DFT results

GaIrV2O8 (C2/m) | r2SCAN+U | elastic shear modulus 58 GPa | elastic modulus 149 GPa
ordered W0.25Mo0.75 (Fm-3m) | r2SCAN meta-GGA | elastic shear modulus 136 GPa | elastic modulus 352 GPa
TiIrGe (Pnma) | r2SCAN meta-GGA | elastic shear modulus 82 GPa | elastic modulus 217 GPa
NbZrSi (I4/mmm) | r2SCAN meta-GGA | elastic shear modulus 64.8 GPa | elastic modulus 171 GPa
B27 iron monoboride | r2SCAN meta-GGA | elastic shear modulus 165 GPa | elastic modulus 402 GPa [observed: Young's modulus 600 GPa (orthorhombic)]
Y6Ge4SiTe (Cmcm) | r2SCAN meta-GGA | elastic shear modulus 51 GPa | elastic modulus 125 GPa
Zn2Cd2PSeSBr (P21) | r2SCAN meta-GGA | elastic shear modulus 19 GPa | elastic modulus 50 GPa
V5CrMg24O30 (P-1) | r2SCAN+U | elastic shear modulus 104 GPa | elastic modulus 259 GPa
ZnHfSi (Pnma) | r2SCAN meta-GGA | elastic shear modulus 83 GPa | elastic modulus 207 GPa
GeTeSe (I212121) | r2SCAN+rVV10 | elastic shear modulus 12 GPa | elastic modulus 31 GPa
CaIn2S4 (calcium indium sulfide) (Cccm) | r2SCAN meta-GGA | elastic shear modulus 20 GPa | elastic modulus 51 GPa
NiGeO6H6 (P-1) | r2SCAN+U | elastic shear modulus 66 GPa | elastic modulus 160 GPa
Ga12PdY4 (Im-3m) | r2SCAN meta-GGA | elastic shear modulus 59 GPa | elastic modulus 144 GPa
Pt8Ce (I4/mmm) | r2SCAN meta-GGA | elastic shear modulus 57 GPa | elastic modulus 157 GPa
SnSc2RbO2 (P-3m1) | r2SCAN meta-GGA | elastic shear modulus 52 GPa | elastic modulus 131 GPa
Fe7Pd3 (P-1) | r2SCAN meta-GGA | elastic shear modulus 49 GPa | elastic modulus 134 GPa [observed: Fe7Pd3 (alloy, Fm-3m): Young's modulus 72 GPa (295 K, vibrating reed)]